Simulation summary

[HSE] TaP [Pnma, #62]: computed band gap = 0.00 eV; vs experiment: TaP (I41md): band gap = 0 eV (metallic, no gap)
[M08-SO] TiSi₃C₄ [Amm2, #38], -2% (001) biaxial strain: computed band gap = 4.92 eV
[revTPSS] HfFeIrTl [F4̄3m, #216]: computed band gap = 0.00 eV
[DFT-LDA] TaCrSiC₃ [P3m1, #156], fixed TaMoSiC₃ cell: computed band gap = 0.00 eV
[GGA-PBEsol] Ti₃Pt₂Al [P4/mmm, #123]: computed band gap = 0.00 eV
[B1WC] Al₅P₄As [I4̄m2, #119]: computed band gap = 2.24 eV
[rVV10] Xe [P63/mmc]: computed band gap = 5.73 eV; vs experiment: Xe (solid, Fm-3m): band gap = 9.28 eV (exciton absorption spectrum)
[HSE] SrMgSe2 [R-3m], +1% biaxial strain in the (0001) plane: computed band gap = 3.07 eV
[r²SCAN] ZnB2O4 [Cccm]: computed band gap = 4.31 eV
[r2SCAN+SOC] CdIn₂S₄ [I4̄2m, #121], [001]–[100] shear strain: +4.5%: computed band gap = 1.74 eV; vs experiment: unstrained CdIn2S4 (Fd-3m): band gap = 2.35 eV (single crystal, room-temperature optical absorption)
[r²SCAN] antiperovskite La₃InO [Pm3̄m, #221], +0.75% [110] uniaxial strain: computed band gap = 0.00 eV; vs experiment: unstrained La3InO (perovskite, Pm-3m): band gap = 0 eV (a metal, no gap)
[HSE] MgCu₂HfTe₄ [I4̄2m, #121]: computed band gap = 1.87 eV
[HSE] ZnSn₃O₄ [Pmm2, #25]: computed band gap = 0.89 eV
[r2SCAN+rVV10] Ge₂Te₃ [P3̄1m, #162]: computed band gap = 0.00 eV
[GW (G₀W₀@r2SCAN)] Ca₃N₂ [P3̄m1, #164], +1.2% (101̄0) biaxial strain: computed band gap = 2.58 eV; vs experiment: unstrained Ca3N2 (α, anti-bixbyite, Ia-3): band gap = 1.55 eV
[PBE0] tetragonal zircon BiVO₄ [I4₁/amd, #141], +0.8% [100] uniaxial strain: computed band gap = 4.63 eV